Computed values

Crystal  Space group  Case  Functional  Remark  Result  measured
Ho<sub>2</sub>CN<sub>2</sub>O<sub>2</sub>  P-3m1  -  CAM-B3LYP  -  net moment 1.1 μB/atom  -
Ga<sub>2</sub>InTeSe<sub>2</sub>  P3m1  -  r2SCAN+D3(BJ)  -  volume 28 Å³/atom  -
ScRh2PtB  P4/mmm  on the lattice of ScRh2NiB  PBEsol  -  mean distance to the nearest neighbour 2.146 Å; mean distance from the Pt site to its 2 nearest neighbours 1.925 Å  -
MnPd5  Cmmm  -  r²SCAN  doubtful: it includes the strain energy of another functional's geometry  energy of formation -0.2 eV/atom  -
C<sub>5</sub>H<sub>12</sub>Cl<sub>2</sub>N<sub>2</sub>Pd  P2<sub>1</sub>2<sub>1</sub>2<sub>1</sub>  at 4.5 GPa  r2SCAN+rVV10  -  volume 8 Å³/atom  C5H12Cl2N2Pd (P212121) at ambient pressure: volume = 10.13 Å³/atom (150 K, diffraction)
Mg4SSe3  Pmm2  -  evGW0@r2SCAN  -  calculated smallest direct gap 4.634 eV  -
Ge7Si6C  R3m  at 12 GPa  r²SCAN  -  volume 18 Å³/atom  -
Ce<sub>2</sub>O<sub>2</sub>Cl<sub>5</sub>  Cmmm  -  r²SCAN  -  energy of formation -2.3 eV/atom  -